Compound  Space group  Case  experiment  Theory  Remark  Result
BaPb2Te3  P-3m1  (0001) plane strained biaxially by +1%, remaining dimensions unchanged  -  evGW0@PBEsol  -  computed E_g^dir 1.746 eV; median ħω of optical transitions 3.332 eV
Si5Ge3C2  Cm  at 9 GPa  -  GFN1-xTB (tight binding)  -  density of states within about 0.2 eV of the Fermi energy 0.092 states/eV per atom
Cs2LiFeCl6  Fm-3m  -  -  TPSS  not the ground state  ΔE_f -1.5 eV per atom
AgCdF3  Pm-3m  -  -  LDA  -  volume 15 Å³/atom
La2RhPdB2N2  P-4m2  -  -  HSE06  -  wavenumber of the lowest-lying optical phonon at the Brillouin zone centre (negative if imaginary) 112.5 cm⁻¹
Mn  P63/mmc  at 10 GPa, starting from the P63/mmc structure  Mn (phase not stated) at ambient pressure: band gap 0 eV (a metal, no gap)  PBEsol+DMFT  -  computed E_gap 0.0 eV
MoZrN2  P-6m2  -  -  PBEsol+SOC  -  density of states within about 0.2 eV of the Fermi energy 0.451 states/eV per atom
Au4In  Imma  -  -  LDA  -  density of states within about 0.2 eV of the Fermi energy 0.312 states/eV per atom
MnFePtNi5  Amm2  uniaxial strain ε = +1% along [100]  -  HSE06  -  density of states within about 0.2 eV of the Fermi energy 0.151 states/eV per atom; electron spin polarization in an energy window around E_F 28.74 %; largest local magnetic moment (spin contribution) 3.931 Bohr magnetons
Cu4RuAl5  P4/mmm  -  -  r2SCAN  without LO-TO splitting  ω_max(Γ) 413 cm⁻¹
In4CO4  Cmc21  -  -  PBEsol+D3(BJ)  doubtful: it includes the strain energy of another functional's geometry  ΔE_f -0.9 eV per atom
YBO2Se  Cmc21  -  -  SG4  -  average electron effective mass 1.52 m₀
Mo3GaC2  P63/mmc  -  -  LDA  doubtful: it includes the strain energy of another functional's geometry  ΔE_f -0.1 eV per atom
HgZn4S3Se2  Imm2  -  -  Stillinger-Weber (force field)  without LO-TO splitting  ω_max(Γ) 448 cm⁻¹
Cd2Mg5S7  R3m  -  -  MACE-MPA-0 (machine-learned potential)  -  wavenumber of the lowest-lying optical phonon at the Brillouin zone centre (negative if imaginary) 26.13 cm⁻¹
Au8In2SnPbSb4  Cmmm  +4.5% shear strain between [100] and [010]  -  PBEsol  -  computed E_gap 0.0 eV
TaCr4Al3  P4/mmm  -  -  r2SCAN  -  c13 84.84 GPa; c33 245.4 GPa; c44 126.0 GPa; largest local magnetic moment (spin contribution) 2.947 Bohr magnetons; ν_VRH 0.204; aggregate compressional wave velocity V_P 6.327 km/s
ZnTa2O6  C2  (001) in-plane biaxial strain of +1.2%  unstrained ZnTa2O6 (Pbcn): volume 11.32 Å³/atom (diffraction)  PET-MAD-S 1.6 (machine-learned potential)  -  volume 13 Å³/atom
Ca3Al3Sn2VO14  P321  -  -  PBEsol  -  strong optical absorption onset E_onset at 10 μm⁻¹ 2.308 eV; power reflection coefficient at 589 nm 19.14 %; 589 nm refractive index 2.550; imaginary refractive index (589 nm) 0.109; 193 nm refractive index 1.888; imaginary refractive index (193 nm) 0.826
TaPtCu2  Pmmn  -  -  LDA  doubtful: it includes the strain energy of another functional's geometry  ΔE_f -0.3 eV per atom
Na2InGaS4  Amm2  -  -  WC  doubtful: it includes the strain energy of another functional's geometry  ΔE_f -0.9 eV per atom
CsNaBr2  P4/nmm  -  -  PET-OMAD-S (machine-learned potential)  -  volume 38 Å³/atom
Mg3La3Pt2Zn  P-62m  -  -  SCAN  doubtful: it includes the strain energy of another functional's geometry  ΔE_f -0.8 eV per atom
NiPd4In  Cmmm  at 3 GPa  -  r2SCAN  -  longest Pd–X distance (X = first-shell neighbor) 2.815 Å; volumetric strain -1.721 %
TaAg3Al2  P63/mmc  lattice parameters set to TaCu3Al2 values  -  HSE06  -  computed E_gap 0.0 eV
Hf3Ni2Si3Ge  Cm  -  -  r2SCAN  -  lattice parameter a 9.594 Å; lattice constant b 3.943 Å; length of lattice vector c 7.635 Å; crystal density 9.874 g/cm3; average distance from each atom to its closest neighbor 2.388 Å; conventional unit cell angle β 109.4 degrees
MnAl  Pm-3m  -  -  PET-OMat-S (machine-learned potential)  -  volume 13 Å³/atom
InFeIr2  Fm-3m  -  -  r2SCAN  -  net spin moment 1.2 μB per atom
Cs3SbBr6  Fm-3m  -  -  LDA  -  volume 43 Å³/atom
MnCo3Pt2Ni2  P-4m2  at 16 GPa  -  LDA  -  net spin moment 1.1 μB per atom
SnMn2F6  P-31m  -  -  r2SCAN  -  average electron effective mass 0.63 m₀
C14H12F4Br2N2  P21/c  -  -  optB88-vdW  -  average electron effective mass 2.92 m₀